Simulation summary

Hf2VS3Te3 in #156 by DFT-LDA → D(E) averaged from about 0.2 eV below to about 0.2 eV above EF 0.491 states/eV per atom, spin polarization around the Fermi energy 52.29 %, maximum local spin moment 1.290 μ_B
Cs4H2ClBr in #10, P = 6 GPa by r2SCAN meta-GGA → calculated band gap 3.20 eV
SrTiN2 in R-3m by PET-MAD-S 1.6 (machine-learned potential) (remark: without LO-TO splitting) → highest phonon wavenumber at q = 0 (without LO–TO splitting) 658 1/cm
YScIn2N4 in C2/m, -2.4% biaxial strain in the (001) plane by HSE06 hybrid DFT → calculated smallest valence-to-conduction band gap at the same k-point 3.150 eV
ZnTiGa2 in #123 by HSE03 → D(E) averaged from about 0.2 eV below to about 0.2 eV above EF 0.228 states/eV per atom, mean magnitude of the group velocity on the Fermi surface 8.381 10⁵ m/s
Ni2AuCd in #123 by r2SCAN meta-GGA (remark: doubtful) → frequency of the lowest Γ-point optical mode (negative values denote imaginary frequencies) 83.77 1/cm
ordered In1.5Ga0.5S3 in #146 by r2SCAN meta-GGA → a-axis length 6.491 Å, c 17.45 Å, crystal density 4.746 g/cm3, mean nearest-neighbour distance 2.502 Å
TiV2Au in F-43m by r2SCAN meta-GGA → D(E) averaged from about 0.2 eV below to about 0.2 eV above EF 1.208 states/eV per atom, mean magnitude of the group velocity on the Fermi surface 2.192 10⁵ m/s, intraband plasma frequency ωp (isotropic average) 3.636 eV, (ρλ)_avg over directions 9.229 10⁻¹⁶ Ω m²
Ba2LuPO6 in #225 by vdW-DF2 → CBM effective mass 0.39 m_0
Y3Tl3S3TeSe2 in #8 by r²SCAN0 → atomic volume 28.6 Å^3/atom
Zn6Te5S in #8, +1% equibiaxial strain in (001) by M05-2X → calculated band gap 4.18 eV
YScSb in P4/nmm by SCAN → D(E) averaged from about 0.2 eV below to about 0.2 eV above EF 0.811 states/eV per atom
monoclinic Ga2O3 by DFT (PBEsol) → atomic volume 10.6 Å^3/atom; vs expt.: volume 10.44 Å³/atom (273 K, diffraction)
TaNi in #123, cell parameters taken from TaPt by SevenNet-l3i5 (machine-learned potential) → frequency of the lowest Γ-point optical mode (negative values denote imaginary frequencies) 88.53 1/cm
KNa4CuO2Se in #123, -1.5% [001] uniaxial strain by N12 (remark: without LO-TO splitting) → highest phonon wavenumber at q = 0 (without LO–TO splitting) 670 1/cm
CaPtLi2 in #123, cell parameters taken from CaPtAu2 by BLYP (remark: without LO-TO splitting) → highest phonon wavenumber at q = 0 (without LO–TO splitting) 378 1/cm